LC-ωPBE gives tetragonal GaBP$_2$ [P$\bar{4}$m2] (at p = 8 GPa) an average volume per atom of 14 Å³ per atom.
vdW-DF3-opt1 gives trigonal ZrHfSe$_2$Te$_2$ [P$\bar{3}$m1] ((0001) plane strained biaxially by -1%) an average volume per atom of 27 Å³ per atom.
r2SCAN+SOC gives tetragonal Au$_4$ZrMg$_2$Ge [P4/mmm] an average volume per atom of 18 Å³ per atom.
MS2 gives hexagonal nickel monogermanide [P6$_3$/mmc] an average volume per atom of 14 Å³ per atom. In the lab, NiGe (Pnma) shows a volume of 13.40 Å³/atom (diffraction).
PET-OMAD-S (machine-learned potential) gives ZrSnO4 [Cmmm] (at 8 GPa) an average volume per atom of 12 Å³ per atom.
GGA-PBEsol gives cubic Zn$_2$CuPd [Fm$\bar{3}$m] an average volume per atom of 13 Å³ per atom.
HISS gives Hg2SeTe [R3m] (+4.5% biaxial strain in the (11-20) plane) an average volume per atom of 33 Å³ per atom.
GGA-PBEsol gives rhombohedral V$_3$TiO$_6$ [R3] (remark: doubtful) an average volume per atom of 10 Å³ per atom.
r2SCAN+SOC gives monoclinic AlZnNi$_3$La [P2/m] an average volume per atom of 16 Å³ per atom.
GGA-PBEsol predicts that Cu10SnGe [C2/m] has an average volume per atom of 12 Å³ per atom.
LDA predicts that monoclinic RbKI$_2$O$_6$ [Pm] has an average volume per atom of 16 Å³ per atom.
r2SCAN+rVV10 gives CaMgK2I6 [Pm] an average volume per atom of 39 Å³ per atom.
r²SCAN gives Cu3Au-type SnPt$_3$ ((001) plane strained biaxially by -2%) an average volume per atom of 16 Å³ per atom. In experiments on unstrained SnPt3 (Pm-3m), the volume is 16.00 Å³/atom (diffraction).
PET-MAD-S 1.6 (machine-learned potential) gives Cd6Se3TeS2 [P31m] an average volume per atom of 29 Å³ per atom.
r²SCAN gives trigonal Al$_2$NbTi$_3$C$_2$ [P3m1] an average volume per atom of 14 Å³ per atom.
Stillinger-Weber (force field) predicts that Hg5S4Se [R3m] has an average volume per atom of 26 Å³ per atom.
GGA-PBEsol gives cubic Al$_2$Co [Fm$\bar{3}$m] an average volume per atom of 15 Å³ per atom.
HSE gives K2CrH5 [P4/mmm] (remark: not the ground state) an average volume per atom of 16 Å³ per atom.
PET-OMat-S (machine-learned potential) gives tetragonal ZnNb$_2$ [I4/mcm] an average volume per atom of 17 Å³ per atom.
r2SCAN+rVV10 gives NaAgCaPbCl6 [R3] an average volume per atom of 27 Å³ per atom.
GGA-PBEsol gives tetragonal Al$_2$ScN$_3$ [I$\bar{4}$m2] (-2.25% uniaxial deformation along [100]) an average volume per atom of 12 Å³ per atom.
MACE-MPA-0 (machine-learned potential) predicts that rhombohedral Pd$_2$MgSr [R$\bar{3}$m] has an average volume per atom of 24 Å³ per atom.
optB88-vdW gives rhombohedral Al$_4$In$_3$P$_4$As$_3$ [R3m] (at p = 4 GPa) an average volume per atom of 23 Å³ per atom.
PET-OMat-S (machine-learned potential) gives 3C-SiC [F-43m] (+4.5% biaxial strain in the (111) plane) an average volume per atom of 11 Å³ per atom. Experimentally, unstrained SiC (F-43m) has a volume of 10.35 Å³/atom (diffraction).
GGA-PBEsol predicts that tetragonal Ga$_2$CuAsS$_2$ [I$\bar{4}$m2] has an average volume per atom of 20 Å³ per atom.
r2SCAN+SOC gives orthorhombic InLaS$_2$ [Pmma] an average volume per atom of 25 Å³ per atom.
PET-OMat-S (machine-learned potential) predicts that wurtzite ZnSe [P63mc] (+2% biaxial strain in the (11-20) plane) has an average volume per atom of 24 Å³ per atom. In experiments on unstrained ZnSe (P63mc), the volume is 22.39 Å³/atom (diffraction).
r2SCAN+SOC predicts that tetragonal InZnSr$_4$ [P4/mmm] (-2.4% uniaxial deformation along [001]) has an average volume per atom of 39 Å³ per atom.
r²SCAN gives monoclinic PtPdBa$_2$H$_8$ [C2/m] an average volume per atom of 14 Å³ per atom.
BLYP predicts that monoclinic ordered Nb$_{0.4}$Ta$_{0.6}$ [C2/m] has an average volume per atom of 19 Å³ per atom.
PET-MAD-S 1.6+D3(BJ) (machine-learned potential) predicts that triclinic AlNaP$_2$SeS$_5$ [P1] has an average volume per atom of 21 Å³ per atom.
LDA gives orthorhombic MoTi$_3$Si$_2$Ge$_2$ [Pmm2] an average volume per atom of 15 Å³ per atom.